First-principles data

| compound | space group | system | method | result | measured |
|---|---|---|---|---|---|
| SrHgO2 | R-3m | - | the Wannier-Mott model (on r2SCAN's masses and permittivity) | Wannier-Mott exciton binding energy 0.587 eV; exciton Bohr radius (Wannier-Mott model) 3.5 Å | - |
| Li2RhCdIn | R-3m | - | PBEsol, at 300 K with vibrations | finite-temperature volume V at 300 K (DFT-PBEsol, vibrations included) 16.70 Å3/atom | - |
| ScPd2Ga7 | I4/mmm | spin-unpolarized | r²SCAN | V/N 17.1 Å3/atom | - |
| CsRbTc2Br6 | Fm-3m | - | r²SCAN | largest atomic magnetic moment 3.67 Bohr magnetons; saturation magnetization 0.00 T; FM stabilisation energy against the most favourable competing order -310 meV per magnetic atom | - |
| Eu2AlTaO6 | Fm-3m | - | HSE | largest atomic magnetic moment 6.86 Bohr magnetons; saturation magnetization 1.38 T; FM stabilisation energy against the most favourable competing order 1 meV per magnetic atom | - |
| Ag6Al2Si2O9 | P1 | - | r²SCAN | D_calc 5.60 g cm⁻³; cohesive energy per atom 4.97 eV atom⁻¹ | - |
| aurivilliusite (Hg2OI) | - | - | r²SCAN | V/N 26.1 Å3/atom | volume 25.21 Å³/atom (diffraction) |
| TiTa2NbS2 | P4mm | - | r2SCAN+rVV10 | D_calc 9.31 g cm⁻³; energy relative to competing phases 39 meV atom⁻¹; cohesive energy per atom 6.68 eV atom⁻¹; electronic density of states at the Fermi level N(EF) 0.39 per eV per atom | - |